First-principles data

Ni2AuZn3 [P4/mmm] was studied in HSE06 hybrid DFT, where its calculated bandgap equals 0.00 eV.

Experiment gives unstrained Mo2C (phase not stated) a band gap of 0 eV (a metal, no gap). Within HSE06 hybrid DFT, Mo2C [Pnnm] (lattice fixed to that of Nb2C) is found to have a calculated bandgap of 0.00 eV.

Within PBEsol+D3, CsRbLi2Mg2O4 [Cm] is found to have a calculated bandgap of 3.24 eV.

Ag2Hg2P2Se3S5 [P1] was studied in HSE06 hybrid DFT, where its calculated bandgap equals 2.19 eV.

Experimentally, AgScO2 (R-3m) has an optical gap of 3.8 eV (powder, diffuse reflectance). AgScO2 [R-3m] was studied in AM05+U, where its calculated bandgap equals 0.00 eV.

MoMnFeAl [P4mm] (ε_biax = +3.6% in the (100) plane) was studied in LAK, where its calculated bandgap equals 0.00 eV.

Within LDA+SOC, NbPdSi [P63/mmc] is found to have a calculated bandgap of 0.00 eV.

Within HSE06 hybrid DFT, In2GaAsBi2 [Cm] (lattice fixed to that of In2GaAsSb2) is found to have a calculated bandgap of 0.00 eV.

Within DFT (PBEsol), Ir4N [Pm-3m] (lattice fixed to that of Co4N) is found to have a calculated bandgap of 0.00 eV.

Within HSE06 hybrid DFT, MgIn2SeSTe2 [P1] is found to have a calculated bandgap of 1.92 eV.

Within HSE06 hybrid DFT, CrCo2GaC [P4/mmm] is found to have a calculated bandgap of 0.00 eV.

InBP2 [Pmc21] (lattice fixed to that of GaBP2) was studied in MS1, where its calculated bandgap equals 0.17 eV.

perovskite KZnF3 [Pm-3m] (ε_biax = +1.5% in the (001) plane) was studied in HLE17, where its calculated bandgap equals 6.15 eV.

Within HSE06 hybrid DFT, Ca2NH [P-3m1] is found to have a calculated bandgap of 2.56 eV.

Within revPBE0, CdZn3S3Te [Cm] ([100] axis strained uniaxially by -1.5%) is found to have a calculated bandgap of 1.98 eV.

Within B3LYP, In3AlPAs3 [Pmm2] (under 4 GPa pressure) is found to have a calculated bandgap of 1.35 eV.